Crystal	Symmetry	Case	Functional	Remark	Result	observed
paraelectric SbSI	Pnma	+1.2% uniaxial strain along [010]	r2SCAN+rVV10	-	energy relative to the unstrained cell 0.720 meV/atom; uniaxial stress, positive in tension 0.645 GPa	-
ordered Sn0.5Si0.5O2	Cmmm	-	CHGNet 0.3.0 (machine-learned potential)	-	lowest optical phonon at the zone centre (negative if imaginary) 118.3 cm⁻¹	-
PtCdSb3	I4mm	-	MACE-MPA-0 (machine-learned potential)	doubtful: it includes the strain energy of another functional's geometry	energy of formation 0.06 eV/atom	-
VHgSe2S	-	freestanding sheet, in the unit cell of HgPSe2S	DFT-PBEsol	-	electron affinity 4.99 eV	-
Bi2MnTe4	-	freestanding sheet	DFT-PBEsol	-	ionization energy 4.71 eV	-
rhombohedral Al4C3	R-3m	+1.2% biaxial strain in the (11-20) plane	SevenNet-l3i5 (machine-learned potential)	without LO-TO splitting	top optical phonon 799 cm-1	unstrained Al4C3 (R-3m): highest zone-centre phonon = 864.4 cm⁻¹ (powder, Raman)
Ba2GeVS6	P-3m1	-	PET-OMat-S (machine-learned potential)	-	elastic constant C11 74.70 GPa; elastic constant C12 29.32 GPa; elastic constant C13 19.07 GPa; elastic constant C33 87.43 GPa; elastic constant C44 -16.48 GPa	-
GdCsGeSe4	P2_12_12_1	-	PBE+U	-	volume 33.0 Å³/atom	-
VTa2N3	P-6	-	DFT-PBE	-	resistivity times mean free path, ρλ (along c) 34.63 10⁻¹⁶ Ω m²	-
ordered SnHf0.5Zr0.5O3	P4/mmm	-	DFT-PBEsol	doubtful	mean electron mass 0.24 m_e	-
CuBr	-	freestanding sheet, in the unit cell of CuI	DFT-HSE06	-	theoretical band gap 3.19 eV	-
Pd2GeAl	C222	-	DFT-PBEsol	-	density 8.585 g/cm³; mean distance to the nearest neighbour 2.538 Å; lattice constant a 2.922 Å; lattice constant b 8.380 Å; lattice constant c 4.936 Å; mean distance from the Al site to its 4 nearest neighbours 2.536 Å	-
TaLiO3	Cmcm	-	DFT-PBE	-	density 5.431 g/cm³; mean distance to the nearest neighbour 1.918 Å; lattice constant a 6.673 Å; lattice constant b 7.610 Å; lattice constant c 5.680 Å; shortest distance from Ta to another atom 1.805 Å	TaLiO3 (trigonal, R3c): density = 7.454 g/cm³ (298 K, X-ray density)
Ca3Au8	Im-3m	-	SCAN	-	density of states within about 0.4 eV of the Fermi level 0.383 states/eV per atom	-
Zr2Mo3C3Sn2	P3m1	in the unit cell of Ge2Mo3C3Sn2	rev-vdW-DF2	-	mean distance to the nearest neighbour 2.272 Å; mean distance from the Zr site to its first shell of neighbours 2.837 Å	-
ordered ZnSe0.75S0.25	Pm-3m	-	MACE-MPA-0 (machine-learned potential)	-	energy of formation -0.44 eV/atom	-
ordered PtSi0.25Ge0.75	R3	-	DFT-PBE	-	volume 16.3 Å³/atom	-
K3S2O	P3	(0001) plane strained biaxially by +0.8%	DFT-PBE	doubtful	hole mass (harmonic mean over directions) 3.649 m_e	-
4H-SnS2	-	-	PET-OMat-S+D3(BJ) (machine-learned potential)	-	energy of formation -0.55 eV/atom	SnS2 (hexagonal, P-3m1): formation enthalpy = -153.6 kJ/mol (298.15 K)
HfMnLa2O6	P4/mmm	at p = 6 GPa	PBE+U	-	net moment 0.45 μB/atom	-
MoVHfC2	R3m	in the unit cell of TiVMoC2	DFT-PBE	-	mean distance to the nearest neighbour 2.089 Å; mean distance from the Hf site to its 3 nearest neighbours 2.177 Å	-
Mo5ZrN6	C2/m	-	PET-OMAD-S (machine-learned potential)	-	bulk modulus 322 GPa	-
Lu2O2S	P-3m1	-	DFT-PBEsol	-	lowest optical phonon at the zone centre (negative if imaginary) 102.5 cm⁻¹; mean electronic relative permittivity 5.424; long-wavelength refractive index (mean over directions) 2.329; birefringence (extraordinary less ordinary index) -0.030	-
WMoS4	P-6m2	on the lattice of WMoSe4	HSEsol	-	theoretical band gap 0.76 eV	unstrained WMoS4 (alloy, P63/mmc): band gap = 1.4 eV (photoluminescence at ambient conditions)